| crystal | space group | expt. | method | computed lowest direct bandgap [eV] |
|---|---|---|---|---|
| MnO3Sr2 | No. 31 | - | HSE06 | 2.51 |
| O2Si | No. 5 | O2Si (P42/mnm): optical gap 8.75 eV (single crystal, 290 K, optical absorption threshold) | HSE06 | 7.71 |
| BiNbO5Sr | No. 62 | - | r²SCAN | 3.42 |
| Al2MgO6Si | No. 5 | - | r²SCAN | 5.35 |